Calculated properties

Compound & Space group & Case & Functional & Remark & Result & measured \\
\hline
tetragonal copper chromite & I4$_1$/amd, no. 141 & - & r2SCAN meta-GGA & doubtful: the cell's symmetry or starting geometry may have kept it from a lower structure & lattice parameter a 5.869 Å; unit-cell parameter c 8.291 Å & a = 6.033, c = 7.758 Å (powder, 199 K, neutron diffraction) \\
Se$_3$Ti$_2$ & R-3, no. 148 & - & PET-MAD-S 1.6 (machine-learned potential) & - & Hill shear modulus 47.18 GPa; VRH Young's modulus 114.2 GPa; elastic stiffness constant C$_{11}$ 118.8 GPa; elastic stiffness constant C$_{12}$ 29.21 GPa; elastic stiffness constant C$_{13}$ 44.61 GPa; elastic stiffness constant C$_{33}$ 118.3 GPa & - \\
Mo$_5$Ti$_4$ & Fmmm, no. 69 & - & PET-OMat-S (machine-learned potential) & - & formation energy per atom -0.09 eV atom⁻¹ & - \\
Ga$_3$La$_2$Pd$_4$Si & C222, no. 21 & V$_\text{Ga}^{×}$ center (5-fold site), 30-atom cell & rev-vdW-DF2 & - & density of electronic states g(E) within roughly 0.4 eV on either side of the Fermi level 0.552 states/eV per atom & - \\
PtPd3 & P-6m2 & - & HSE06 hybrid DFT & - & density of electronic states g(E) within roughly 0.4 eV on either side of the Fermi level 1.277 states/eV per atom & - \\
Ti2Bi & I4/mmm & - & PET-MAD-S 1.6 (machine-learned potential) & - & volume 20.6 Å³ per atom & - \\
strontium dialuminate (SrAl$_4$O$_7$) & C2/c, no. 15 & Ba$_\text{Sr}$ center, 1 in 4 & r2SCANh & - & calculated largest E$_g$ near the Fermi energy 5.263 eV; calculated occupied-unoccupied gap 5.263 eV & SrAl4O7 (C2/c): optical gap 5.11 eV (powder, doped with 15% Dy3+, combustion synthesis, UV absorption) \\
GaNiZr$_4$ & P4/mcc, no. 124 & (101) face, 6.1 Å film & r2SCAN meta-GGA & - & average nearest-neighbor distance ⟨d$_{NN}$⟩ 2.658 Å; height difference between the highest and lowest nuclei in the film 4.707 Å; min. internuclear distance 2.521 Å & - \\
F$_4$HLi$_5$ & R-3m, no. 166 & O$_\text{F}$ center (site 1 of 2), 1 in 16 & r2SCAN meta-GGA & - & lattice parameter a 2.839 Å; unit-cell parameter c 34.73 Å; mean dopant–neighbour distance over the 6 closest atoms 1.917 Å; change in average atomic volume 1.255 % & - \\
FeAs4 & C2/m & - & DFT (PBEsol) & without LO-TO splitting & ω$_{max}$(Γ) 313 cm⁻¹ & - \\
Au$_4$Mg$_3$Y$_2$ & P-3m1, no. 164 & - & PET-OMAD-S (machine-learned potential) & without LO-TO splitting & ω$_{max}$(Γ) 240 cm⁻¹ & - \\
AgTl2VCl6 & - & (10-10) film, about 12 Å thick (on the ordered crystal's own axes), with I for the outermost Cl & HSE06 hybrid DFT & doubtful & electron affinity (EA) 4.31 eV & - \\
Lu3NbO7 & Cmcm & - & HSE06 hybrid DFT & - & formation energy per atom -3.45 eV atom⁻¹ & - \\
InGa3PSb3 & P1 & Ge substituting for Sb (next to 3 Ga and 1 In), 1 in 12 & HSE06 hybrid DFT & doubtful: it includes the strain energy of another functional's geometry & substitutional energy 0.72 eV & - \\
Ag$_2$Co$_2$Cu & - & (001)-oriented slab, about 11 Å thick (on the ordered crystal's own axes), with In for the outermost Ag & DFT (PBEsol) & - & work function Φ 4.25 eV & - \\
stannite Cu$_2$SiTe$_4$Zn & - & Pt$_\text{Zn}$ center, 1 in 4 & DFT (PBEsol) & doubtful & substitutional energy 0.89 eV & - \\
SC16 gallium arsenide & - & - & HSE06 hybrid DFT & - & calculated occupied-unoccupied gap 0.000 eV & - \\
BeP$_4$Si$_2$Zn & I-4, no. 82 & - & mTASK & - & calculated largest E$_g$ near the Fermi energy 2.228 eV; calculated occupied-unoccupied gap 2.228 eV & - \\
MoNbV$_2$ & P4/mmm, no. 123 & - & r2SCAN meta-GGA & - & lattice parameter a 3.088 Å; unit-cell parameter c 6.281 Å; crystallographic density D$_x$ 8.060 g/cm^3; average nearest-neighbor distance ⟨d$_{NN}$⟩ 2.668 Å; min. internuclear distance 2.645 Å & - \\
KSbZn & P-6m2, no. 187 & - & DFT-LDA & - & calculated largest E$_g$ near the Fermi energy 0.288 eV; calculated occupied-unoccupied gap 0.288 eV & - \\
Mg2TiO4 & P4122 & Sc substituting for Ti, 1 in 4 & DFT (PBEsol) & - & calculated largest E$_g$ near the Fermi energy 3.389 eV; calculated occupied-unoccupied gap 0.000 eV & - \\
tetragonal CeMn₂Si₂ & I4/mmm & - & DFT (PBEsol) & - & magnetization M 0.73 μB per atom & - \\
Fe$_4$NiPd$_4$ & I4/mmm, no. 139 & (001) face, 7.2 Å film & SOGGA & doubtful: it includes the strain energy of another functional's geometry & γ$_{surf}$ 2.28 J/m^2 & - \\
GeI$_2$La$_2$ & P-3m1, no. 164 & 2D form, 3 layers & HSE06+D3(BJ) & - & ionisation energy 5.18 eV & - \\
Cd$_4$PbS$_3$Se$_2$ & C2/m, no. 12 & Mn$_\text{Cd}$ center (next to 3 S and 3 Se), 1 in 12 & DFT-LDA & - & calculated occupied-unoccupied gap 0.170 eV & - \\
tetragonal silver cadmium iodide & I-42m, no. 121 & (101) face, 17.0 Å film & HISS & - & ionisation energy 7.14 eV & - \\
GeSb$_3$ & R-3m, no. 166 & - & DFT-LDA & - & highest Gamma-point phonon wavenumber of the calculated cell 156.6 cm⁻¹ & - \\
N$_2$OTaY & Pmc2$_1$, no. 26 & (010) face, 18.4 Å film & HSE06 hybrid DFT & - & γ$_{surf}$ 0.87 J/m^2 & - \\
MnPt$_2$Sc & I4/mmm, no. 139 & - & PBEsol+DMFT & - & largest screened d-shell local moment in the paramagnetic phase 3.878 Bohr magnetons; largest instantaneous d-shell magnetic moment 3.975 Bohr magnetons & - \\
zirconium disilicide (ZrSi$_2$) & C2/c, no. 15 & W$_\text{Zr}$ center, 1 in 10 & HSE06 hybrid DFT & - & substitutional energy 3.01 eV & - \\
Ag2Cu3F8 & C2/m & - & DFT (PBEsol) & - & lowest zone-centre optic mode frequency (negative when imaginary) 39.95 cm⁻¹ & - \\
ErPd₂Sn & - & (110) surface slab, about 9 Å thick, with Y for the outermost Er & r2SCAN meta-GGA & doubtful & magnetization M 0.36 μB per atom & - \\